Computed values

Calculations on BiCs₃O₄ [Pmmn] with r2SCAN+rVV10 yield a density of 5.45 g/cm³, an energy above competing phases of 26 meV/atom and a cohesive energy of 3.47 eV/atom.
Calculations on GaInS₃ [Cmc2₁] with r2SCAN+rVV10 yield an electron effective mass of 0.26 m_e.
Calculations on CaHI [P4/nmm] with DFT-r2SCAN yield a density-of-states mass of the electrons of 0.85 mₑ, an electron mass in the lightest direction of 0.45 mₑ, an electron mass in the heaviest direction of 0.59 mₑ, an electrons' distance to the next band at their edge of 0.00 eV, a density-of-states mass of the holes of 1.11 mₑ and a hole mass in the lightest direction of 0.32 mₑ.
Calculations on NaAlSi3O8 [P21] (element: Na) with a learned potential, harmonic, on a structure that the potential relaxed and DFT didn't yield a lowest optical phonon at Γ (negative if imaginary) by a learned potential of 40 cm⁻¹, a highest phonon at Γ without the LO shift by a learned potential of 1191 cm⁻¹, a lowest phonon among the waves that double the cell (negative if imaginary) by a learned potential of 36 cm⁻¹, a most imaginary phonon (negative, or 0 if there is none) by a learned potential of 0 cm⁻¹, a top of the phonon spectrum by a learned potential of 1237 cm⁻¹ and a mean phonon frequency by a learned potential of 523 cm⁻¹.
Calculations on BeF₄Na₂ [P2₁/c] with DFT-r2SCAN yield a magnetic moment of 0.0 μB/atom.
With Boltzmann equation in r2SCAN, we obtain for AlCuS₄Zn₂ [I-4] (temperature: 300) a mean lattice thermal conductivity in r2SCAN at 300 K of 12.5 W/(m K).
In experiments on O3PbTe (C2/c), the volume is 17.46 Å³/atom (295 K, diffraction). With DFT-r2SCAN, we obtain for O₃PbTe [P2₁/c] a volume of 18 Å³/atom.
With an independent-particle absorption spectrum (r2SCAN, shifted to G0W0's gap), we obtain for cubic perovskite CaCsF₃ (gap: G0W0, wavelength: 157, thickness: 500) a Abbe number of 120.6.
With r2SCAN+rVV10, we obtain for MnGe3Te4 [P3m1] a density-of-states mass of the electrons of 1.59 mₑ, an electron mass in the lightest direction of 0.45 mₑ, an electron mass in the heaviest direction of 1.40 mₑ, an electrons' distance to the next band at their edge of 0.16 eV, a density-of-states mass of the holes of 0.07 mₑ and a hole mass in the lightest direction of 0.04 mₑ.
With DFT-r2SCAN, we obtain for As₃InMg₃ [C222₁] a magnetic moment of 0.0 μB/atom.
Calculations on FeKSe₂ [C2/c] with r2SCAN+rVV10 yield a magnetic moment of 0.0 μB/atom.
Calculations on Ba3HBr5 [Amm2] with r2SCAN+rVV10 yield a density of 4.91 g/cm³, an energy above competing phases of 30 meV/atom and a cohesive energy of 4.06 eV/atom.
With r2SCAN, from the Fermi surface, we obtain for LuNi₂Si₂ [I4/mmm] a mean plasma frequency of 5.17 eV.
With DFT-r2SCAN, we obtain for BaPbZn [P6₃/mmc] a formation energy of -0.6 eV/atom.
With r2SCAN+rVV10, we obtain for Cs₂Te₃ [Cmc2₁] a magnetic moment of 0.0 μB/atom.
With r2SCAN with independent particles and G0W0's gap, at long wavelengths, we obtain for F₆Hg₃Sn [P2₁/c] (gap: G0W0, wavelength: 589, thickness: 500) a long-wave refractive index by independent particles of 1.82 and a long-wave birefringence by independent particles of 0.439.
Calculations on CuO₅Y₂ [I4/m] (spin-unpolarized) with r2SCAN+rVV10 yield a formation energy of -2.5 eV/atom.
With DFT-r2SCAN, we obtain for InMo₂O₈Rb [R-3] a highest zone-centre line's slope with pressure of 3.77 cm⁻¹ per GPa, a highest zone-centre line's Grüneisen parameter of 0.05, a highest Raman-active line's slope with pressure of 3.77 cm⁻¹ per GPa, a least Grüneisen parameter of a zone-centre line above 50 cm⁻¹ of -0.08, a bulk modulus under hydrostatic pressure of 14 GPa and a highest vibration at Γ, without the longitudinal shift of 961 cm⁻¹.
Calculations on BeLiP [P6₃mc] with G0W0@r2SCAN yield a calculated least direct gap by G0W0 with spin-orbit coupling of 2.89 eV and a calculated excess of the least direct gap over the band gap by G0W0 with spin-orbit coupling of 0.42 eV.
With DFT-r2SCAN, we obtain for Al₁₂N₁₃Ti₂₀ [P3m1] a volume of 13 Å³/atom.
With DFT-r2SCAN, we obtain for Cd₂H₂La₂Sr [I4/mmm] (wavelength: 633, thickness: 10) a least plasma energy over polarisations of 3.51 eV, a reflectance at 633 nm of 53 %, a plasmonic quality −ε1/ε2 at 633 nm of 0.20, a lightness L* of 77, a redness a* of -2 and a yellowness b* of 7.
Calculations on LiSi₄Ti₄ [C2/m] with DFT-r2SCAN yield an energy above competing phases of 64 meV/atom and a states at Fermi level of 0.49 per eV per atom.
With HSE06 with spin-orbit coupling, we obtain for I₄Pt [Cmmm] a band gap by HSE06 with spin-orbit coupling of 0.00 eV, an inversion energy by HSE06 (negative if inverted) of 0.32 eV and a topological band gap by HSE06 of 0.00 eV.
Calculations on BLiTe₂ [I-42d] with DFT-r2SCAN yield an electronic permittivity of 7.24.
With DFT-r2SCAN, we obtain for Au₄LaTl₂Y [R-3m] a magnetic moment of 0.0 μB/atom.
With DFT-r2SCAN, we obtain for Co₃LuO₆ [Cmcm] a volume of 10 Å³/atom.
Calculations on RbBiF4 [R-3m] with DFT-r2SCAN yield a calculated band gap of 5.2 eV.
Calculations on LiNNi [P4/mmm] with r2SCAN+rVV10 yield a formation energy of -0.2 eV/atom.
Calculations on CuHfNaS₂Se [Cmcm] with DFT-r2SCAN yield an electron effective mass of 0.69 m_e.
With r2SCAN+rVV10, we obtain for KS₅SnTa [P1] (remark: without LO-TO splitting) a highest zone-center phonon of 446 cm-1.
With r2SCANh, we obtain for Ba₃BiP [P-6m2] a calculated band gap of 1.2 eV.
With DFT-PBEsol, we obtain for As₃LaNi₃OSr [P4/nmm] a magnetic moment of 0.0 μB/atom.